We ran r2SCAN meta-GGA on monoclinic Mg4Mo2O9 (space group #15) and found that its magnetic moment is 0.13 μB/atom.
When the (11-21) surface of WC-type CrC (space group P-6m2) (no spin) is calculated with r2SCAN meta-GGA, the WF is 3.54 eV.
When orthorhombic Mn3Al2B2 (space group #65) (spin-paired calculation) is calculated with r2SCAN meta-GGA, the incompressibility is 228 GPa.
When rhombohedral Zr2FeCo3 (space group #166) is calculated with r2SCAN meta-GGA (remark: 51% if the elements aren't told apart), the proportion of the equilibrium particle surface occupied by the dominant facet type is 26 %.
We ran r2SCAN meta-GGA on Nb6Ni16Ge7 (space group Fm-3m) and found that its magnetic moment is 0.00 μB/atom.
We ran r2SCAN, quasi-harmonic to first order on rhombohedral ordered Mg0.5Zn0.5SnO3 (space group #146) and found that its r2SCAN-calculated average linear thermal expansivity at T = 300 K is 8.0 ppm/K, its r²SCAN mean coefficient of linear thermal expansion (CLTE) between 300 and 1000 K is 9.5 ppm/K, its r2SCAN Grüneisen parameter γ at 300 K is 1.35 and its αV BT (300 K, r²SCAN) is 3.76 MPa/K.
When cubic Co8N (space group #225) is calculated with r2SCAN meta-GGA, the density ρ is 8.75 g/cm³, the energy above the lowest-energy combination of other phases is 86 meV atom⁻¹, the cohesive energy of the solid is 4.65 eV/atom and the DOS at the Fermi level is 0.77 per eV per atom.
When Ag on Zn's site in Zn4V2O9 (space group P21) is calculated with the study of a defect in DD-RSH-CAM (with r2SCAN's lattice and size correction), the donor ionisation energy EC − ED calculated with DD-RSH-CAM is 4.67 eV, the DD-RSH-CAM acceptor transition level of the defect relative to the valence band maximum is 2.64 eV and the depth of the deepest CTL from the closest band edge (DD-RSH-CAM functional) is 2.64 eV.
We ran r2SCAN+U on a Va_O× center in rhombohedral CaVO2 (space group #166) (oxygen-rich environment) and found that its formation energy is 6.63 eV.
When orthorhombic SrV2O6(001) (space group #62) is calculated with r2SCAN meta-GGA, the energy of adsorption Ead of H bound to an anion is -0.46 eV.
We ran r2SCAN+rVV10 on tetragonal Sc2Au2Tl(211) (space group #127) and found that its specific surface energy is 1.39 J m-2.
When tetragonal AgReO4(213) (space group #88) is calculated with r2SCAN meta-GGA, the specific surface energy is 0.27 J m-2.
When tetragonal FeCoAl2(111) (space group #123) (slab: large) is calculated with RPBE, the DFT-RPBE adsorption energy E_ads of O is -0.76 eV.
We ran r2SCAN meta-GGA on monoclinic Gd7YGa8O24 (space group #8) (remark: the magnetic order is undecided) and found that its magnetic moment is 0.17 μB/atom.
We ran r2SCAN+rVV10 on chloromagnesite (MgCl2) and found that its heat of formation is -2.23 eV/atom. In the lab, it shows a formation enthalpy of -641.7 kJ/mol (298 K, reviewed thermochemical data).
When hexagonal Sc4AsTe3(10-10) (space group #194) is calculated with RPBE, the DFT-RPBE adsorption energy E_ads of H is -0.59 eV.
When the (010) surface of Cu2GeTeS2 (space group Imm2) is calculated with r2SCAN meta-GGA, the adsorption energy of intact H2 (r²SCAN) is -0.09 eV.
When B2 TiRu (space group #221) is calculated with r2SCAN meta-GGA, the average vacancy-set energy is 2.60 eV.
We ran r2SCAN meta-GGA on NiGaSn (space group I4/mmm) and found that its density ρ is 7.82 g/cm³, its energy above the lowest-energy combination of other phases is 88 meV atom⁻¹, its cohesive energy of the solid is 3.78 eV/atom and its DOS at the Fermi level is 0.32 per eV per atom.
When orthorhombic ordered Ba2Sn0.5Si0.5S4 (space group #26) is calculated with r2SCAN+rVV10, the density ρ is 4.11 g/cm³, the energy above the lowest-energy combination of other phases is 27 meV atom⁻¹ and the cohesive energy of the solid is 4.77 eV/atom.
When tetragonal FeCo5Al4 (space group #123) is calculated with r2SCAN meta-GGA, the magnetic moment is 0.56 μB/atom.
When the (103) surface of MgBeTe2 (space group I-42d) is calculated with r2SCAN meta-GGA, the specific surface energy is 0.49 J m-2.
When monoclinic Cs3BP2(010) (space group #15) is calculated with r2SCAN meta-GGA, the specific surface energy is 0.20 J m-2.
We ran r2SCAN+rVV10 on tetragonal V4Ga2N(001) (space group #141) and found that its specific surface energy is 2.00 J m-2.